{"formula": "EuPdZn", "sg": "Pnma, no. 62", "xc": "PBE+U", "maximum local spin moment [μ_B]": 6.740}
{"formula": "K2LiMnF6", "sg": "I4/mmm, no. 139", "xc": "PBE+U", "maximum local spin moment [μ_B]": 3.810}
{"formula": "CdMnTe2", "sg": "Cm, no. 8", "xc": "HSE06 hybrid DFT", "maximum local spin moment [μ_B]": 4.428}
{"formula": "ZnCdCu2F8", "sg": "Cccm, no. 66", "xc": "r²SCANh", "maximum local spin moment [μ_B]": 0.807}
{"formula": "Na5MnO4", "sg": "Pmn21, no. 31", "xc": "r2SCAN meta-GGA", "maximum local spin moment [μ_B]": 3.570}
{"formula": "V3WO8", "sg": "P1", "case": "on the lattice of Hf3WO8", "xc": "HSE03", "maximum local spin moment [μ_B]": 1.488}
{"formula": "TiYAl2O6", "sg": "I-42m, no. 121", "xc": "DFT (PBEsol)", "maximum local spin moment [μ_B]": 0.855}
{"formula": "ScBiMn2O6", "sg": "R3", "xc": "DFT (PBE)", "maximum local spin moment [μ_B]": 4.230}
{"formula": "Ba2CuTeO6", "sg": "I4/mmm, no. 139", "xc": "HSE06 hybrid DFT", "maximum local spin moment [μ_B]": 0.789}
{"formula": "Mn2SeTe", "sg": "R-3m", "case": "+2.4% shear strain between [11-20] and [1-100]", "xc": "DFT (PBEsol)", "maximum local spin moment [μ_B]": 3.991, "energy relative to the unstrained structure [meV/atom]": 1.332, "shearing stress (τ) [GPa]": 0.880}
{"formula": "Ca2Cr2O5", "sg": "Pbam, no. 55", "xc": "DFT (PBEsol)", "remark": "not the ground state", "maximum local spin moment [μ_B]": 2.173}
{"formula": "Y5Fe8Ni2", "sg": "I-4, no. 82", "xc": "DFT (PBE)", "maximum local spin moment [μ_B]": 2.170}
{"formula": "Ti3VO8", "sg": "Cm", "case": "+1% biaxial strain in the (001) plane", "xc": "r2SCAN meta-GGA", "maximum local spin moment [μ_B]": 0.754}
{"formula": "AgMnSi2O6", "sg": "C2/c", "xc": "r2SCAN meta-GGA", "maximum local spin moment [μ_B]": 3.820}
{"formula": "MnCoGeSi", "sg": "P21, no. 4", "case": "+2% (001) biaxial strain", "xc": "DFT (PBEsol)", "remark": "doubtful", "maximum local spin moment [μ_B]": 1.474, "energy relative to the unstrained structure [meV/atom]": 8.477, "mean biaxial stress (tension positive) [GPa]": 6.184}
{"formula": "Cd3MnO4", "sg": "Pm-3m, no. 221", "xc": "DFT (PBEsol)", "maximum local spin moment [μ_B]": 4.396}
{"formula": "NiI2", "sg": "C2/m", "xc": "rVV10", "maximum local spin moment [μ_B]": 1.251, "experimental value": "ordered moment 1.6 μB (for Ni, 4.2 K)"}
{"formula": "MnSiN2", "sg": "Pna21, no. 33", "case": "+1% (010) biaxial strain", "xc": "DFT-LDA", "maximum local spin moment [μ_B]": 4.118}
{"formula": "CsVS2O6", "sg": "Cc, no. 9", "xc": "PBE+U", "maximum local spin moment [μ_B]": 1.900}
{"formula": "CoZrH3", "sg": "Cmcm, no. 63", "case": "FM spin arrangement", "xc": "LDA (VWN)", "remark": "doubtful", "maximum local spin moment [μ_B]": 0.000}
{"formula": "Y2CrNiO6", "sg": "P21/c, no. 14", "xc": "PBE+U", "maximum local spin moment [μ_B]": 2.600}
{"formula": "ZnFeC2O6", "sg": "R-3, no. 148", "xc": "PBE0", "maximum local spin moment [μ_B]": 3.570}
{"formula": "CsKCo2F8", "sg": "P4/nmm", "xc": "r2SCAN meta-GGA", "maximum local spin moment [μ_B]": 3.190}
{"formula": "VSe", "sg": "Cmcm, no. 63", "case": "shear strain of +2.25% between the [010] and [001] directions", "xc": "DFT (PBEsol)", "maximum local spin moment [μ_B]": 2.009, "energy relative to the unstrained structure [meV/atom]": 2.996, "shearing stress (τ) [GPa]": 2.542}